We ran RPBE on Na3Cu5O4 (Cm) (-0.8% biaxial strain in the (001) plane) and found that its theoretical band gap is 0.92 eV.
We ran PBE on Gd2CuO4 (I4/mmm) (-0.5% uniaxial strain along [001]) (remark: doubtful) and found that its electronic DOS in a window of about ±0.2 eV centered on the Fermi energy is 0.109 states/eV per atom and its spin polarisation in the vicinity of the Fermi level is 5.40 %.
When CdTe$_{2}$Zn (I$\bar{4}$2d) is calculated with PBEsol, the volume per atom is 30.6 Å^3/atom.
When PbGa2H2 (P-3m1) is calculated with PBE, the theoretical band gap is 0.00 eV.
When WRe3O12 (Pmm2) is calculated with rVV10, the volume per atom is 12.6 Å^3/atom.
We ran HSE06 on PbGe2C3 (P3m1) (on the lattice of PbSi2C3) (remark: doubtful: the pseudopotential, basis or grid may have caused an error) and found that its theoretical smallest direct gap is 2.987 eV.
We ran r2SCAN on InPS$_{4}$ (I$\bar{4}$) (+1.5% biaxial strain parallel to (100)) and found that its lowest zone-center optical phonon frequency (negative if imaginary) is 80.03 cm⁻¹, its average high-frequency dielectric constant is 5.036 and its polarization-averaged long-wavelength refractive index is 2.244. When unstrained InPS4 (I-4) is measured, the refractive index is 2.5125 (at 508.6 nm, along c).
We ran SevenNet-l3i5 (machine-learned potential) on Fe3SSe2 (P-6m2) and found that its enthalpy of formation is -0.14 eV atom⁻¹.
We ran PBEsol on Lu$_{2}$NbO$_{8}$Ta (Immm) (-1.2% [001] uniaxial strain) and found that its theoretical band gap is 2.34 eV.
When C$_{2}$HfN$_{2}$Ti$_{3}$ (Pmm2) is calculated with PBEsol, the lattice parameter a is 3.074 Å, the cell length b is 4.318 Å, the cell length c is 6.158 Å, the D$_{calc}$ is 7.601 g cm⁻³, the mean nearest-neighbor separation is 2.139 Å and the d$_{min}$(C–first shell) is 2.116 Å.
When Fe$_{5}$Mn$_{3}$ (Im$\bar{3}$m) is calculated with PBE, the net spin moment is 1.72 μB/atom.
When GaInO$_{4}$Zn (R3m) (+1.5% biaxial strain parallel to (0001)) is calculated with PBE, the lattice parameter a is 3.406 Å, the cell length c is 25.74 Å, the D$_{calc}$ is 6.046 g cm⁻³, the mean nearest-neighbor separation is 2.014 Å, the d$_{min}$(In–first shell) is 2.228 Å and the maximum first-shell bond length around indium is 2.235 Å. When GaInO4Zn (amorphous) is measured, the density is 5.9 g/cm³ (film, X-ray reflectivity).
We ran PBE on Ge$_{2}$PdPt$_{5}$Si (Amm2) (remark: doubtful: it includes the strain energy of another functional's geometry) and found that its enthalpy of formation is -0.48 eV atom⁻¹.
We ran PBE on Al$_{2}$InP$_{3}$ (P3m1) and found that its shear sound speed (polycrystalline) is 3.587 km/s and its θ$_{D}$^el is 419.6 K.
We ran HSEsol on a nanosheet of SSeSn (remark: doubtful) and found that its EA is 5.24 eV.
We ran PBE on corderoite (Hg3S2Cl2) (I213) (at 1 GPa) (remark: without LO-TO splitting) and found that its highest-frequency Γ mode without LO–TO splitting is 302 cm⁻¹.
When GaInP$_{2}$ (P3m1) (-4.5% biaxial strain parallel to (0001)) is calculated with PBEsol (remark: without LO-TO splitting), the highest-frequency Γ mode without LO–TO splitting is 389 cm⁻¹. Experimentally, unstrained GaInP2 (alloy, F-43m) has a highest zone-centre phonon of 372 cm⁻¹ (infrared transmission).
We ran PBE on FeIrNi$_{2}$ (P$\bar{3}$m1) and found that its volume per atom is 12.4 Å^3/atom.
When HfO$_{8}$Sn$_{3}$ (Cmmm) is calculated with PBE (remark: without LO-TO splitting), the highest-frequency Γ mode without LO–TO splitting is 729 cm⁻¹.
When A7 Sb is calculated with PBE, the bulk modulus is 35 GPa. In the lab, it shows a bulk modulus of 38.3 GPa (298 K, isothermal).
We ran MACE-MPA-0 (machine-learned potential) on a nanosheet of NbS$_{6}$W$_{2}$ (both in-plane lattice constants changed by -2%) and found that its energy relative to the unstrained structure is 12.46 meV/atom and its mean in-plane stress (σ$_{xx}$ + σ$_{yy}$)/2 (negative in compression) is -3.499 N/m.
We ran PET-OMAD-S (machine-learned potential) on Cu3Zn2 (R-3m) (+4.5% biaxial strain in the (0001) plane) and found that its volume per atom is 12.9 Å^3/atom.
When a nanosheet of BCOSc (lattice parameters set to GaBCO values) is calculated with LDA (remark: doubtful), the EA is 4.93 eV.
When CdMnS2 (C2/m) (+1% biaxial strain in the (001) plane) is calculated with LDA, the net spin moment is 0.00 μB/atom.
We ran PBE on Co$_{5}$F$_{5}$NaO$_{3}$ (Cm) (remark: not the ground state; doubtful: the gap is so narrow that the bands may be crossed or inverted) and found that its theoretical band gap is 0.05 eV.
When defect chalcopyrite CdAl2Te4 (I-4) is calculated with MACE-MPA-0 (machine-learned potential), the volume per atom is 34.1 Å^3/atom.
When Hg$_{2}$K (Imma) (-2.4% [100] uniaxial strain) is calculated with PBE, the lattice parameter a is 5.241 Å, the cell length b is 8.183 Å, the cell length c is 9.606 Å, the D$_{calc}$ is 7.098 g cm⁻³, the mean nearest-neighbor separation is 3.310 Å and the d$_{min}$(Hg–first shell) is 3.118 Å. Experiment gives Hg2K (Imma) a = 5.16, b = 8.1, c = 8.77 Å (diffraction, on the paper's own axes). Experiment gives unstrained Hg2K (α, Hg2K type, orthorhombic, Imma) a density of 7.95 g/cm³.
We ran PBE on Pd2NiSi6 (P-3m1) and found that its enthalpy of formation is -0.22 eV atom⁻¹.
When AlIn$_{3}$P$_{4}$ (P3m1) is calculated with WC, the theoretical band gap is 1.05 eV. In the lab, AlIn3P4 (alloy, P63mc) shows a band gap of 2.05 eV (nanostructure, 300 K, cathodoluminescence).
We ran revPBE on Mg3Hf2O7 (Cmc21) (remark: doubtful) and found that its hole effective mass (harmonic mean over directions) is 1.054 m0.
We ran r2SCAN on CdFeNb$_{2}$O$_{7}$ (Ima2) and found that its net spin moment is 0.00 μB/atom.
We ran MACE-MPA-0+D3(BJ) (machine-learned potential) on GaLaO$_{6}$Sc$_{2}$ (R3) (lattice parameters set to LaGaAl$_{2}$O$_{6}$ values) and found that its bulk modulus is 295 GPa.